Simulation summary

According to DFT (PBE), hexagonal iron monoselenide (+0.75% isotropic strain within the (0001) plane) has a lattice constant a of 3.856 Å, a lattice constant c of 4.999 Å, a density of 6.957 g/cm³, a mean distance to the nearest neighbour of 2.526 Å, a shortest distance from Fe to its first shell of neighbours of 2.499 Å and a longest distance from Fe to its first shell of neighbours of 2.553 Å. Measurements on unstrained FeSe (NiAs type, P63/mmc) find a = 3.637, c = 5.958 Å. Measurements on unstrained FeSe (hexagonal, P63/mmc) find a density of 6.7 g/cm³ (298 K).

According to DFT (LDA), Ge2ZrSnO6 in R3m has a calculated smallest direct gap of 2.599 eV.

According to SevenNet-0 (machine-learned potential), CuAlO2 in I-42d has a volume of 11.4 Å³/atom. When CuAlO2 (R-3m) is measured, the volume is 10.04 Å³/atom (diffraction).

According to AM05, a freestanding sheet of ordered Ta₀.₅Nb₀.₅SSe (in-plane strain: +1.6%, biaxial) has a work function of 4.93 eV.

According to DFT (PBE), ordered Hg₀.₅Mg₀.₅S₀.₇₅Se₀.₂₅ in P3m1, #156 has a formation energy of -0.74 eV/atom.

According to DFT (PBE), Pd₄Se in P4̄2₁c, #114 has a calculated band gap of 0.00 eV. Experimentally, it has a band gap of 0 eV (a metal, no gap).

At the DFT (PBEsol) level, β-cobalt monoaluminide shows a density of states within about 0.2 eV of the Fermi level of 0.409 states/eV per atom and a mean Fermi velocity of 2.966 10⁵ m/s.

According to PET-OMAD-S (machine-learned potential), CuGaTe2 in R-3m has a formation energy of -0.10 eV/atom. When CuGaTe2 (I-42d) is measured, the formation enthalpy is -168.2 kJ/mol.

According to DFT (PBEsol), SrLaInO4 in I4mm has a volume of 15.3 Å³/atom.

At the DFT (PBEsol) level, MnBaPAs in I4/mmm, #139 shows a lattice constant a of 3.917 Å, a lattice constant c of 23.09 Å, a density of 5.589 g/cm³, a mean distance to the nearest neighbour of 2.687 Å, a shortest distance from Ba to its first shell of neighbours of 3.309 Å and a longest distance from Ba to its first shell of neighbours of 3.917 Å.

According to DFT (PBEsol), GaRbH₄ in I4̄m2, #119 has a lattice constant a of 6.656 Å, a lattice constant c of 4.362 Å, a density of 2.737 g/cm³, a mean distance to the nearest neighbour of 1.832 Å, a shortest distance from H to its first shell of neighbours of 1.629 Å and a longest distance from H to its first shell of neighbours of 1.629 Å.

According to MACE-MPA-0 (machine-learned potential), Ti₂NaO₃ in P3̄m1, #164 (uniaxial strain ε = -3.6% along [112̄0]) has a volume of 10.4 Å³/atom.